Calculated properties

* CaSrO2 [P-3m1, no. 164], ordered P-3m1 structure with 25% unlike-atom pairs: rigid-ion Morse (force field) cell volume per atom 15.3 A^3/atom
* Cd4SSe2Te [Pmm2, no. 25], at a pressure of 2 GPa: Stillinger-Weber (force field) cell volume per atom 27.4 A^3/atom
* rock-salt InP [Fm-3m, no. 225], uniaxially strained by +2.4% along [110]: r2SCAN+D3(BJ) cell volume per atom 20.5 A^3/atom; vs experiment: unstrained InP (F-43m): volume 25.03 Å³/atom (diffraction)
* NiCoRu2Si4 [Cmmm, no. 65], (010) biaxial strain, ε = +1.5%: GGA-PBEsol cell volume per atom 11.8 A^3/atom
* Ga2Al2N3P [Cm], -2% uniaxial strain along [001]: PET-OMat-S (machine-learned potential) cell volume per atom 13.2 A^3/atom
* γ-Si3N4 [Fd-3m, no. 227], (111) biaxial strain, ε = +1.5%: r²SCAN cell volume per atom 8.5 A^3/atom; vs experiment: unstrained Si3N4 (P63/m): volume 10.39 Å³/atom (200 K, diffraction)
* Co6MnV [P-6m2, no. 187]: PET-OMat-S (machine-learned potential) cell volume per atom 10.6 A^3/atom
* In5LiS4Se4 [P-42m, no. 111], uniaxially strained by +1% along [110]: r²SCAN cell volume per atom 27.0 A^3/atom
* Sc2Se2Te [Immm, no. 71], (001) biaxial strain, ε = +0.5%: HSE cell volume per atom 27.1 A^3/atom
* Ti4CoNi3Si4 [Pm], -1.5% uniaxial strain along [010]: r²SCAN cell volume per atom 12.9 A^3/atom
* Ga2NAs [R3m, no. 160], (0001) biaxial strain, ε = -0.8%: SevenNet-0 (machine-learned potential) cell volume per atom 17.8 A^3/atom
* Cs2LiYI6 [Fm-3m], -1% uniaxial strain along [110]: HSE cell volume per atom 43.3 A^3/atom
* Ga2TeS [P3m1], P3m1 order with 17% unlike pairs: r2SCAN+D3(BJ) cell volume per atom 25.8 A^3/atom
* Ni3MnSc2 [Cmmm, no. 65], uniaxially strained by +1.6% along [001]: MACE-MPA-0 (machine-learned potential) cell volume per atom 14.5 A^3/atom
* Sc4PtNi2Ga [R-3m]: GGA-PBEsol cell volume per atom 16.6 A^3/atom
* CO2 [Pbcn, no. 60]: HSE06+D3 (remark: doubtful: two programs disagree under rVV10) cell volume per atom 15.5 A^3/atom; vs experiment: CO2 (Pa-3): volume 14.82 Å³/atom (150 K, diffraction)
* CuAu5Ag4 [P2/m, no. 10]: r2SCAN+rVV10 cell volume per atom 16.5 A^3/atom
* Ni4SnS4 [I-42m, no. 121]: PET-OMat-S (machine-learned potential) cell volume per atom 16.8 A^3/atom
* Ti3C2N [Immm], at 6 GPa: r²SCAN cell volume per atom 9.7 A^3/atom
* InAlB8P6Sb4 [Pm, no. 6], uniaxially strained by -1% along [010]: r²SCAN cell volume per atom 16.3 A^3/atom
* AlInCu4 [C2/m, no. 12]: HSE cell volume per atom 13.9 A^3/atom
* CaCuOSe [P4/nmm]: SevenNet-0 (machine-learned potential) cell volume per atom 20.4 A^3/atom
* Al2Bi2BaO7 [R32, no. 155]: r²SCAN cell volume per atom 17.7 A^3/atom
* HfTi7O16 [P1], -2% uniaxial strain along [001]: GFN1-xTB (tight binding) cell volume per atom 9.8 A^3/atom